Computed values

When a neutral Hf vacancy (3-fold site) in Hf2Mo2C3 [R3m] (28-atom cell, from the pure elements) is calculated with PET-OMat-S (machine-learned potential), the formation energy is 3.71 eV.
When N_C[0] in trigonal CNNbTa [P3m1] (36 atoms per supercell) is calculated with DFT (PBEsol), the density of states within about 0.4 eV of the Fermi level is 0.476 states/eV per atom.
We ran DFT (PBEsol) on the cubic GdPd₃ (111) surface [Pm3̄m] (7.1 Å thin film) and found that its density of states within about 0.2 eV of the Fermi level is 0.443 states/eV per atom and its largest spin moment on one atom is 6.787 μB.
When monoclinic Al₆PSb₅ [Pm] is calculated with r2SCAN meta-GGA, the mean distance from Sb to its 4 nearest neighbours is 2.661 Å.
When the rocksalt InN (001) surface [Fm3̄m] (16.3 Å thin film) is calculated with DFT (PBEsol), the surface energy is 0.93 J/m².
When the chalcopyrite AlCuS₂ (110) surface (3.7 Å thin film) is calculated with r2SCAN meta-GGA, the mean distance to the nearest neighbour is 2.204 Å, the distance between the film's outermost nuclei is 2.661 Å and the shortest distance between two atoms is 2.196 Å.
When In_Cd in monoclinic CdCl₂ [C2/m] (1/12 substitution) is calculated with HSE06@PBE, the calculated widest gap near the Fermi level is 2.861 eV, the calculated gap between filled and empty levels is 0.873 eV, the net spin moment of the cell is 1 μB and the largest spin moment on one atom is 0.253 μB. As measured, undoped CdCl2 (R-3m) has a band gap of 6.4 eV (single crystal, near-normal-incidence reflectance).
When Al4B4N4Sb3As [P-6m2] is calculated with PET-MAD-S 1.6+D3(BJ) (machine-learned potential) (remark: doubtful: the cell and its end members may not have kept one structure), the energy of mixing from AlBNAs and AlBNSb in the P-6m2 structure is -2.284 meV/atom.
When tetragonal O₄SiSn [P4̄2₁m] is calculated with DFT (PBE), the formation energy is -1.99 eV per atom.
We ran DFT (PBE) on rhombohedral Mg₂O₅Zn₃ [R3m] and found that its lattice constant a is 3.269 Å and its lattice constant c is 39.80 Å.
When a sheet of NiClI [R3m] (1 layer) is calculated with HSE03 (remark: doubtful), the electron affinity is 3.75 eV.
When monoclinic Fe₅Ni₄Pt [P2/m] is calculated with MACE-MPA-0 (machine-learned potential), the bulk modulus is 184 GPa.